DFT results

crystal & space group & system & functional & remark & result & experiment \\
\hline
Cd1 S2 Sn1 & Cm & - & PBE+D3(BJ) & doubtful & average high-frequency dielectric constant 14.70; long-wavelength refractive index n∞ averaged over polarisation directions 3.834 & - \\
BaSbPO2 & P4/mmm & - & MACE-MPA-0 (machine-learned potential) & - & volume 19.7 A^3/atom & - \\
PdPt3SiGe3 & Pm & -1.5% biaxial strain in the (001) plane, other dimensions held & PBE & - & density of states within about 0.2 eV of the Fermi energy 0.281 states/eV per atom & - \\
Cu3Au-type TiZn3 & - & - & PBEsol & without LO-TO splitting & highest Γ-point phonon frequency 267 cm^-1 & - \\
cubic antiperovskite Ni3ZnN & - & - & LDA & - & volume 9.9 A^3/atom & - \\
Ga7AlSb3As5 & Cm & - & MACE-MPA-0 (machine-learned potential) & - & volume 25.9 A^3/atom & - \\
ordered GeS0.25Se0.25Te0.5 & Pm & - & rev-vdW-DF2 & - & computed direct band gap 0.535 eV & - \\
low quartz (silicon dioxide) & - & - & LDA & without LO-TO splitting & highest Γ-point phonon frequency 1146 cm^-1 & highest zone-centre phonon = 1157 cm⁻¹ (1.5 K, infrared reflectivity fit) \\
Sc3SnC & Pm-3m & - & RPBE & - & density of states within about 0.2 eV of the Fermi energy 0.519 states/eV per atom; shear modulus (VRH average) 78.44 GPa; Hill Young's modulus EH 184.4 GPa; C11 205.9 GPa; C12 39.22 GPa; C44 75.33 GPa & - \\
ordered InSe0.5S0.5 & R3m & -0.75% uniaxial strain along [0001] & PBE+D3(BJ) & - & a 3.965 Å; c-axis length 24.35 Å; calculated density 5.120 g/cc; average distance from each atom to its closest neighbor 2.598 Å; shortest S–X distance (X in the first shell) 2.555 Å; longest S bond length in the first coordination shell 2.555 Å & - \\
TaVC2 & R-3m & - & revPBE & - & computed bandgap 0.00 eV & - \\
La1 O6 Rb1 Sr1 W1 & F-43m & - & PBE & - & E_f -2.62 eV atom⁻¹ & - \\
ScY2InO6 & R3 & - & SCAN & - & computed bandgap 4.22 eV & - \\
ordered Sn0.5Ge0.25Si0.25O2 & Cmm2 & - & LDA & doubtful: it includes the strain energy of another functional's geometry & E_f -2.19 eV atom⁻¹ & - \\
Al10 Nb1 Ti2 W3 & P4mm & +1.5% biaxial strain in the (110) plane & LDA & - & density of states within about 0.4 eV of the Fermi energy 0.516 states/eV per atom; E(ε) − E(0) 7.225 meV per atom; average of the two in-plane principal stresses (tension taken as positive) 5.102 GPa & - \\
MnSe & Pmc21 & -2% uniaxial strain along [100] & PET-OMat-S+D3(BJ) (machine-learned potential) & - & volume 24.8 A^3/atom & unstrained MnSe (P63mc): volume = 24.70 Å³/atom (diffraction) \\
Hf3TiN4 & Cmmm & - & PBEsol & - & Debye characteristic temperature from elastic data 560.3 K & - \\
FeCuSi2 & Pmn21 & - & rSCAN & doubtful: it includes the strain energy of another functional's geometry & E_f -0.07 eV atom⁻¹ & - \\
O3 Pb1 V1 & P4mm & +0.75% biaxial strain in the (001) plane & r²SCAN & - & strain perpendicular to the (001) plane -1.478 % & - \\
ordered AlTe0.5Se0.5 & R3m & - & PET-OMat-S+D3(BJ) (machine-learned potential) & - & E_f -0.44 eV atom⁻¹ & - \\
B5 Ga1 N3 P3 & P3m1 & at 3 GPa & r²SCAN+D3(BJ) & - & volume 9.5 A^3/atom & - \\
Co1 Rh1 & Pm-3m & - & PBEsol & - & magnetic moment per atom 1.52 Bohr magnetons per atom & - \\
Sr2FeNiO5 & Fmm2 & - & r²SCAN & - & maximum local spin moment 3.930 Bohr magnetons & - \\
Sb2SeTe2 & - & sheet, +1% biaxial strain in its plane & r²SCAN & - & ionization potential 5.20 eV & - \\
Ru2 Ta3 & P4/mmm & -1% biaxial strain in the (100) plane & PBEsol & - & density of states within about 0.2 eV of the Fermi energy 0.920 states/eV per atom; E(ε) − E(0) 0.103 meV per atom; average of the two in-plane principal stresses (tension taken as positive) -0.250 GPa & - \\
C1 Ge2 Si2 Sn1 & P3m1 & - & r²SCAN & - & a 3.792 Å; c-axis length 18.86 Å; calculated density 4.697 g/cc; average distance from each atom to its closest neighbor 2.215 Å; shortest C–X distance (X in the first shell) 1.896 Å; longest C bond length in the first coordination shell 1.902 Å & - \\
Al2 La1 O6 Sc1 & Imm2 & - & PBEsol & - & lowest q = 0 optical phonon frequency ν_opt (minus sign if imaginary) -124.0 cm^-1; average high-frequency dielectric constant 4.622; long-wavelength refractive index n∞ averaged over polarisation directions 2.150 & - \\
ordered In0.75Al0.25P0.5As0.5 & C2 & - & PBEsol & - & E_f -0.27 eV atom⁻¹ & - \\
MoS2 (molybdenum disulphide) & - & 2D sheet & HSE06@PBE & - & computed bandgap 2.33 eV & - \\
Hf1 O9 Sr3 Ti2 & P4/mmm & at 8 GPa & r²SCAN & - & computed direct band gap 2.482 eV & - \\
wurtzite zinc(II) oxide & P63mc & +1% uniaxial strain along [11-20] & PBE & - & E(ε) − E(0) 0.444 meV per atom; uniaxial normal stress (compression negative) 1.157 GPa & - \\
ordered In0.5Ga0.5As0.5Sb0.5 & Pmm2 & - & PBEsol+D3(BJ) & without LO-TO splitting & highest Γ-point phonon frequency 230 cm^-1 & - \\